r²SCAN run on Al2CuZr2 (C2/m) finished: first-neighbor distance r(Cu–Al) = 2.39 Å, first-neighbor distance r(Zr–Al) = 2.80 Å
GW (G0W0 from r2SCAN) run on Y2Si2O7 (P21/m) finished: calculated E_g (direct) = 8.29 eV, QP weight at the VBM = 0.79, Z(CBM) = 0.86, calculated band gap including spin-orbit coupling = 8.16 eV, calculated spin-orbit-corrected direct band-gap energy = 8.29 eV
r2SCAN+U run on WNpTlO6 (Cm) finished: energy above the convex hull = 67 meV/atom, calculated density = 7.47 g cm⁻³
r²SCAN run on Cu2Sr2AsP (P-6m2) finished: σ_abs/V for a small spherical nanoparticle in water at λ = 400–700 nm = 9.9 μm²/μm³, σ_abs/V for a small spherical nanoparticle in water at λ = 700–1350 nm = 0.31 μm²/μm³
r2SCAN+rVV10 run on Cu2Bi5Cs3S10 (Pnnm) finished: formation energy from the elements = -0.72 eV per atom
r2SCAN+rVV10 run on Cs4PuS4 (I-42m) finished: modulus of the Pu atomic spin moment with SO coupling = 3.76 μ_B
r2SCAN+rVV10 run on Hg3TlAs2Cl3 (Pbcm) finished: conduction-band effective mass = 0.35 m_e
r²SCAN run on Ag4Zr (Pnma) finished: g(E_F) = 0.43 per eV per atom
r2SCAN+U run on MnTeO3 (Pnma) finished: manganese 3d occupation number per atom = 5.2, normalized first moment of the occupied Mn 3d projected density of states about the VBM = -2.49 eV, tellurium 5s occupation number per atom = 1.4, normalized first moment of the occupied Te 5s projected density of states about the VBM = -8.54 eV, tellurium 5p occupation number per atom = 1.9, normalized first moment of the occupied Te 5p projected density of states about the VBM = -4.99 eV
r2SCAN+U shifted to the HSE06 gap run on orthorhombic VGdO3 finished: RI at 589 nm (along a) = 2.36, refractive index along the b axis at 589 nm = 2.27, refractive index along the c axis at 589 nm = 2.40
r2SCAN+rVV10 run on Ag2Ga2Te3Se (C2) finished: hydrostatic pressure coefficient of the energy gap = 62.9 meV/GPa, calculated V(dE_g/dV) = -3.25 eV, calculated direct band gap deformation potential ∂E_g,dir/∂ln V = -3.25 eV, K = 51.6 GPa
r²SCAN run on AuCaF4 (I4/mcm) finished: formation energy from the elements = -2.62 eV per atom
r2SCAN+rVV10 run on Bi4Y5Sb (I4/m) finished: average volume per atom = 30.8 Å³ per atom
r²SCAN run on Al3ZnIr2Ca2 (Cm) finished: g(E_F) = 0.47 per eV per atom
r2SCAN+rVV10 run on K2TcBr4Cl2 (C2/m) finished: energy above the convex hull = 2 meV/atom, E_coh = 3.31 eV per atom, calculated density = 3.66 g cm⁻³
r²SCAN run on PtAgBa2O6 (I4/m) finished: Ag 4d partial density of states at the Fermi level per eV per Ag atom = 0.36, Ba 5d partial density of states at the Fermi level per eV per Ba atom = 0.10, Pt 5d partial density of states at the Fermi level per eV per Pt atom = 1.28, O 2p partial density of states at the Fermi level per eV per O atom = 0.44
r2SCAN+U run on InCoTlF6 (C2/m) finished: average Bader volume per Tl atom = 34.1 Å^3, average Bader volume per Co atom = 9.1 Å^3, average Bader volume per In atom = 11.2 Å^3, average Bader volume per F atom = 15.4 Å^3
r2SCAN+rVV10 run on C4H10N4Na2O7 (P-1) finished: stiffness coefficient c45 = -1.2 GPa, stiffness coefficient c46 = -3.4 GPa, stiffness coefficient c56 = 3.7 GPa
r²SCAN run on Sc6CS5 (C2/m) finished: formation energy from the elements = -1.96 eV per atom
r²SCAN run on Ga4Pd3IrY2 (P-4m2) finished: Y 4d partial density of states at the Fermi level per eV per Y atom = 0.84, Ir 5d partial density of states at the Fermi level per eV per Ir atom = 0.38, Pd 4d partial density of states at the Fermi level per eV per Pd atom = 0.25, Ga 4s partial density of states at the Fermi level per eV per Ga atom = 0.050, Ga 4p partial density of states at the Fermi level per eV per Ga atom = 0.55
r2SCAN+rVV10 run on C8H5Cl2NO2S4 (P-1) finished: average volume per atom = 13.9 Å³ per atom [measured: volume 14.67 Å³/atom (293 K, diffraction)]
r²SCAN run on Cu6Pd5Fe (Immm) finished: iron 3d occupation number per atom = 6.4, band center ε_3d − E_F of occupied Fe states = -3.98 eV, palladium 4d occupation number per atom = 9.5, band center ε_4d − E_F of occupied Pd states = -2.88 eV, copper 3d occupation number per atom = 9.8, band center ε_3d − E_F of occupied Cu states = -2.50 eV
r²SCAN run on TaNbMo (Fmm2) finished: CIELAB lightness L* = 81, color coordinate a* = 1, color parameter b* = 0.00, C* value in CIELAB color space = 1
r²SCAN run on Cu2CoSnS4 (copper cobalt tin sulfide) (I-42m) finished: bulk modulus = 78 GPa